Simulation summary

At the mBEEF level, Pb<sub>4</sub>Se<sub>2</sub>STe in No. 6 shows a volume per atom of 36.8 Å³ per atom.
Experimentally, LuBi2O4Cl (P4/mmm) has a volume of 16.18 Å³/atom (diffraction). According to PBEsol+D3(BJ)+U, LuBi<sub>2</sub>O<sub>4</sub>Cl in No. 123 has a volume per atom of 15.5 Å³ per atom.